Crystal	Symmetry	Theory	Result	lab value
Nb2MgN4	P3, No. 143	r2SCAN+rVV10	calculated electronic band gap 0.00 eV	-
Mn3Ir5Al4	P4mm	r²SCAN	maximum atomic magnetic moment μ_max 3.73 μB; magnetization 0.00 T; absolute spin polarisation at the Fermi level 0.00 %; energy gain of the FM state over the most stable alternative spin configuration -110.3 meV per magnetic atom	-
NiYBaO4	P21/m, No. 11	r2SCAN+U	volume 13.9 Å³ per atom	-
Zn2ZrGeN4	Cm	r²SCAN	calculated electronic band gap 1.79 eV	-
ZrRhTe4	P21/m, No. 11	r2SCAN+rVV10	formation energy per atom -0.73 eV/atom	-
hexagonal Laves phase Fe2Sc	P63/mmc, No. 194	r²SCAN	net spin moment 1.14 μ_B/atom	net moment = 0.967 μB/atom (at 4.2 K, by magnetometry)
Nb3N2	P6322, No. 182	r²SCAN	net spin moment 0.00 μ_B/atom	-
VRuF6	P-1, No. 2	r2SCAN+U	volume 12.3 Å³ per atom	-
Mo3N4	Cmc21	r²SCAN	formation energy per atom -0.52 eV/atom	-
Zr2SrBaO6	Cmmm, No. 65	HSE	formation energy per atom -3.40 eV/atom	-
Mn5S8	F-43m, No. 216	HSE06+D3	volume 18.7 Å³ per atom	-
Zn3Mn2V5	P4/mmm, No. 123	r²SCAN	mass density 6.77 g/cm³; energy above the convex hull of competing phases 76 meV atom⁻¹; energy of cohesion 3.49 eV/atom; DOS at the Fermi level 0.40 per eV per atom	-